| formula | space group | case | measured | method | remark | result |
|---|---|---|---|---|---|---|
| Mo3Nb3Al2C4 | P-3m1 | -1% [11-20] uniaxial strain | - | DFT (PBE) | - | average volume per atom 13 Å³ per atom |
| ScInO3 | P63/mmc | - | - | DFT-LDA | - | calculated min. direct gap 2.316 eV |
| ZrTaNb4N6 | P3m1 | at 5 GPa | - | DFT (PBE) | - | average DOS within approximately ±0.4 eV of the Fermi level 0.441 states/eV per atom |
| Ti4Ni3P8 | P-4m2 | -0.8% isotropic strain within the (001) plane | - | PET-OMat-S (machine-learned potential) | - | total energy per atom referenced to zero strain 1.244 meV/atom; mean in-plane stress σ∥ (positive = tensile) -1.857 GPa |
| CuInW2O8 | P2 | -2% [001] uniaxial strain | unstrained CuInW2O8 (C2/c): volume = 11.68 Å³/atom (diffraction) | DFT (PBEsol) | - | average volume per atom 11 Å³ per atom |
| Sr2PbSnO6 | P4/mmm | - | - | revPBE | doubtful | average DOS within approximately ±0.2 eV of the Fermi level 0.032 states/eV per atom |
| NbMnC | Pnc2 | +3.6% [001] uniaxial strain | - | DFT (PBEsol) | - | net spin moment 0.5 μB per atom |
| MgMnTe2 | P3m1 | - | - | DFT (PBEsol) | - | largest local magnetic moment (spin contribution) 4.300 μ_B |
| SnBiSbTe4 | - | two-dimensional (2D) nanosheet, ε_biax = -3% in plane | - | WC | - | conduction band minimum below the vacuum level 3.9 eV |
| SiC (carborundum) | P63mc | initial symmetry P63mc, configuration 1 | SiC (β, cubic, F-43m): formation enthalpy = -65.3 kJ/mol (298 K) | DFT-LDA | doubtful: it includes the strain energy of another functional's geometry | enthalpy of formation -0.3 eV per atom |
| spinel CuCr4FeS8 | - | - | - | DFT-LDA | doubtful: it includes the strain energy of another functional's geometry | enthalpy of formation -0.8 eV per atom |
| A-type yttrium(III) oxide | - | - | Y2O3 (Ia-3): volume = 14.90 Å³/atom (295 K, diffraction) | SevenNet-0 (machine-learned potential) | - | average volume per atom 14 Å³ per atom |